DFT results

ZrO2 (zirconium oxide) (space group No. 166) by r²SCAN+D3(BJ) => volume per atom 13 Å^3/atom; vs experiment: ZrO2 (P21/c): volume 11.70 Å³/atom (diffraction)